Simulation summary

Within HSE06, Al4GeSiO10 (space group Amm2, no. 38) is found to have a theoretical widest gap near the Fermi level of 6.500 eV and a theoretical gap between filled and empty levels of 6.500 eV.
A lithium-for-copper substitution (Li_Cu) (site 2 of 3) in CoNi3Cu4 (space group P4mm, no. 99) (1 out of 16) was studied in PBEsol, where its density of states within about 0.4 eV of the Fermi level equals 0.873 states/eV per atom, its spin polarisation near the Fermi level equals -54.03 %, its net spin moment of the cell equals 12.27 μB and its largest spin moment on one atom equals 1.641 μB.
Hf3ZrTi2S4Se8 (space group P1, no. 1) was studied in rVV10 (remark: doubtful: the cells may differ in a second way, such as a distortion that only some of them made, so their differences needn't come from the stated change), where its energy of mixing from Hf2TiS2Se4 and Zr2TiS2Se4 in the C2/m structure equals -0.398 meV/atom.
a (100)-oriented PdAu3In2 surface (space group C2/m, no. 12) (film 17.8 angstroms in thickness) was studied in BEEF-vdW, where its density of states within about 0.2 eV of the Fermi level equals 0.321 states/eV per atom.
Within HISS, Zr2GaC (space group R3m, no. 160) is found to have a density of states within about 0.2 eV of the Fermi level of 0.219 states/eV per atom and a mean Fermi velocity of 6.786 10⁵ m/s.
Within r2SCAN+rVV10, Ti substituting for V (site 1 of 3) in V3RuRh4 (space group Amm2) (1 in 12) is found to have a spin polarisation near the Fermi level of 6.68 % and a largest spin moment on one atom of 1.140 μB.
Within r2SCAN+rVV10, a (110)-oriented K2NaCrF6 surface (space group Fm-3m, no. 225) (film 8.8 angstroms in thickness) is found to have a magnetic moment of 0.30 μB per atom.
Within PBEsol, a neutral H interstitial in Zr2Cu2Ga3 (space group P21/m) (28-atom cell) (remark: doubtful: the average over energy may be far from the value at the Fermi level itself, and can even change the other way) is found to have a density of states within about 0.4 eV of the Fermi level of 0.324 states/eV per atom.
Within r2SCAN+SOC, the (001) surface of SrIrIn2 (space group Cmcm) (4.0 Å film) is found to have a work function of 3.56 eV.
Within OFR2, AlSb (space group P63/mmc, no. 194) is found to have a volume of 23.1 Å³ per atom. When AlSb (F-43m) is measured, the volume is 28.86 Å³/atom (diffraction).
Within HISS, a rhodium-for-molybdenum substitution (Rh_Mo) in A15 Mo3Ge (1 out of 24) is found to have a density of states within about 0.4 eV of the Fermi level of 0.407 states/eV per atom.
Within r2SCAN, La2Ni7 (space group R-3m) is found to have a density of 8.665 g/cm³, a mean distance to the nearest neighbour of 2.545 Å, a lattice constant a of 4.991 Å, a lattice constant c of 36.70 Å and a mean distance from La to its 16 nearest neighbours of 3.067 Å. In experiments on La2Ni7 (Ce2Ni7 type, P63/mmc), the density is 8.345 g/cm³ (single crystal, 293 K, X-ray density, single-crystal X-ray diffraction).
a (001)-oriented Mg2CuAs2O8 surface (space group P-1, no. 2) (film 6.2 angstroms in thickness) was studied in HISS, where its largest spin moment on one atom equals 0.790 μB.
WRuNi2 (space group I-4m2, no. 119) was studied in HISS, where its density of states within about 0.4 eV of the Fermi level equals 0.440 states/eV per atom.
A lead-for-aluminum substitution (Pb_Al) in AlVO4 (space group F-43m, no. 216) (1 out of 8) was studied in HSE06, where its theoretical widest gap near the Fermi level equals 2.413 eV, its theoretical gap between filled and empty levels equals 1.326 eV, its net spin moment of the cell equals 1 μB and its largest spin moment on one atom equals 0.238 μB.
a (010)-oriented CdZn2Se3 surface (space group Cc, no. 9) (film 6.1 angstroms in thickness) was studied in HISS, where its electron affinity equals 3.44 eV.
SrGa6 (space group P4/mmm, no. 123) was studied in r2SCAN, where its density of states within about 0.4 eV of the Fermi level equals 0.273 states/eV per atom.
LaPt2Zn2 (space group P4/mmm, no. 123) was studied in HSEsol, where its density of states within about 0.4 eV of the Fermi level equals 0.383 states/eV per atom.
An antimony-for-tellurium substitution (Sb_Te) (site 2 of 2) in KZrTe2 (space group R3m, no. 160) (1 out of 14) was studied in optB88-vdW, where its density of states within about 0.4 eV of the Fermi level equals 0.551 states/eV per atom.
Within PET-MAD-S 1.6 (machine-learned potential), a silver-for-aluminum substitution (Ag_Al) in Pt3Al (space group I4/mcm, no. 140) (1 out of 8) is found to have a substitution energy of 3.12 eV.
A neutral N interstitial in Y3GeC (space group Cmcm) (30-atom cell) was studied in MS-PBEl, where its density of states within about 0.4 eV of the Fermi level equals 0.556 states/eV per atom.
Within r2SCAN, V substituting for Ti in Ba2ZrTiO6 (space group Fm-3m) (1 in 4) is found to have a net spin moment of the cell of 1 μB and a largest spin moment on one atom of 0.850 μB.
A neutral Sr vacancy in SrCaAg2 (space group Pmma) (32-atom cell, from the pure elements) was studied in PET-OMat-S (machine-learned potential), where its formation energy equals 1.80 eV.
Within AM05, a cadmium-for-copper substitution (Cd_Cu) in Ba2CuBiO6 (space group I4/mmm, no. 139) (1 out of 4) (remark: doubtful) is found to have a net spin moment of the cell of 0.006 μB and a largest spin moment on one atom of 0.001 μB.